compound; space group; system; functional; result; observed
Zr10CrW; P-1; -; HSE06; theoretical electronic band gap 0.00 eV; -
Ti2Ir2Co2MgGa; P-4m2; -; r2SCAN+rVV10; E_form -0.62 eV/atom; -
beta-TaNO; P21/c; at 20 GPa; SevenNet-0 (machine-learned potential); atomic volume 10.2 Å^3/atom; TaNO (P21/c) at ambient pressure: volume = 10.76 Å³/atom (diffraction)
Ca2FeO3Cl; P4/nmm; -; HSE06; net magnetic moment μ 0.71 μ_B/atom; -